Hf3ZrC4 in Cmmm, #65, +3% uniaxial strain along [100]; GGA-PBEsol; unit-cell parameter a 6.733 angstrom; cell length b 9.200 angstrom; c-axis length 3.244 angstrom; crystallographic density D_x 11.15 g/cm³; mean nearest-neighbor separation 2.297 angstrom; shortest Hf–neighbor distance in the first coordination shell 2.289 angstrom
Ni2GeSi in P21/m, #11, -2% biaxial strain in the (001) plane; GGA-PBEsol; unit-cell parameter a 5.134 angstrom; cell length b 3.305 angstrom; c-axis length 11.53 angstrom; crystallographic density D_x 7.404 g/cm³; mean nearest-neighbor separation 2.280 angstrom; shortest Ni–neighbor distance in the first coordination shell 2.253 angstrom
K3NaCrCl6 in R-3m, #166, at 4 GPa; r²SCAN; unit-cell parameter a 12.07 angstrom; c-axis length 6.395 angstrom; crystallographic density D_x 2.499 g/cm³; mean nearest-neighbor separation 2.629 angstrom; shortest Cl–neighbor distance in the first coordination shell 2.492 angstrom; maximum first-shell Cl–neighbour separation r_max 2.492 angstrom
Li2Cr2TeO6 in C2/m, #12; PBE+U; unit-cell parameter a 5.813 angstrom; cell length b 8.965 angstrom; c-axis length 5.380 angstrom; conventional unit-cell parameter β 113.9 °
ZrMoCoSi2 in I-4m2, -0.5% biaxial strain in the (001) plane; GGA-PBEsol; unit-cell parameter a 3.726 angstrom; c-axis length 10.67 angstrom; crystallographic density D_x 6.779 g/cm³; mean nearest-neighbor separation 2.457 angstrom; shortest Zr–neighbor distance in the first coordination shell 2.875 angstrom; maximum first-shell Zr–neighbour separation r_max 3.253 angstrom
HfZrSi2O8 in I-4m2, #119, -3% biaxial strain in the (110) plane; GGA-PBEsol; unit-cell parameter a 6.613 angstrom; c-axis length 5.794 angstrom; crystallographic density D_x 5.961 g/cm³; mean nearest-neighbor separation 1.701 angstrom; shortest O–neighbor distance in the first coordination shell 1.617 angstrom; maximum first-shell O–neighbour separation r_max 1.618 angstrom
body-centered cubic elemental lithium; GGA-PBEsol; unit-cell parameter a 3.426 angstrom; crystallographic density D_x 0.573 g/cm³; mean nearest-neighbor separation 2.967 angstrom [measured: a = 3.5 Å (bcc, 298 K), density 0.53 g/cm³ (bcc, 298 K)]
CdZn3O4 in Amm2, #38; GGA-PBE; unit-cell parameter a 3.346 angstrom; cell length b 6.748 angstrom; c-axis length 9.554 angstrom; crystallographic density D_x 5.735 g/cm³; mean nearest-neighbor separation 2.026 angstrom; shortest Zn–neighbor distance in the first coordination shell 1.974 angstrom
hexagonal LaCl3 in P63/m, -0.8% biaxial strain in the (0001) plane; GGA-PBE; unit-cell parameter a 7.532 angstrom; c-axis length 4.403 angstrom; crystallographic density D_x 3.765 g/cm³; mean nearest-neighbor separation 2.963 angstrom; shortest Cl–neighbor distance in the first coordination shell 2.963 angstrom; maximum first-shell Cl–neighbour separation r_max 3.463 angstrom [measured: unstrained LaCl3 (Y(OH)3 type, P63/m): a = 7.48, c = 4.38 Å; unstrained LaCl3 (hexagonal, P63/m): density 3.79 g/cm³]
GeSb2SeTe3 in R3m; rev-vdW-DF2; unit-cell parameter a 4.223 angstrom; c-axis length 40.47 angstrom; crystallographic density D_x 6.200 g/cm³; mean nearest-neighbor separation 2.936 angstrom
MgCd3S2Se2 in Cm, #8, -2% biaxial strain in the (001) plane; GGA-PBEsol; unit-cell parameter a 13.62 angstrom; cell length b 4.103 angstrom; c-axis length 7.380 angstrom; crystallographic density D_x 4.751 g/cm³; mean nearest-neighbor separation 2.517 angstrom; shortest S–neighbor distance in the first coordination shell 2.470 angstrom
Y2Sc3Al2N7 in R3m, #160; GGA-PBEsol; unit-cell parameter a 3.171 angstrom; c-axis length 54.25 angstrom; crystallographic density D_x 4.900 g/cm³; mean nearest-neighbor separation 2.219 angstrom
Bi2S3 (bismuth sulphide) in Pnma, #62, +2% uniaxial strain along [010]; PBE+D3(BJ); unit-cell parameter a 11.06 angstrom; cell length b 4.056 angstrom; c-axis length 10.88 angstrom; crystallographic density D_x 6.994 g/cm³; mean nearest-neighbor separation 2.689 angstrom; shortest Bi–neighbor distance in the first coordination shell 2.636 angstrom [measured: Bi2S3 (Pnma): a = 11.322 Å (powder X-ray diffraction, on the paper's own axes); unstrained Bi2S3 (bismuthinite, Pnma): density 6.78 g/cm³]
Mn2Fe3PdNi4 in P4mm, +1% uniaxial strain along [110]; GGA-PBE; unit-cell parameter a 2.659 angstrom; c-axis length 17.41 angstrom; crystallographic density D_x 8.347 g/cm³; mean nearest-neighbor separation 2.526 angstrom; shortest Fe–neighbor distance in the first coordination shell 2.502 angstrom; maximum first-shell Fe–neighbour separation r_max 2.691 angstrom
Si6C5Ge in Cm, #8; GGA-PBE; unit-cell parameter a 14.23 angstrom; cell length b 3.172 angstrom; c-axis length 6.536 angstrom; crystallographic density D_x 3.483 g/cm³; mean nearest-neighbor separation 1.943 angstrom; conventional unit-cell parameter β 103.3 °
Pb3Mn2O6 in R-3c, #167; PBE+U; unit-cell parameter a 9.964 angstrom; c-axis length 11.07 angstrom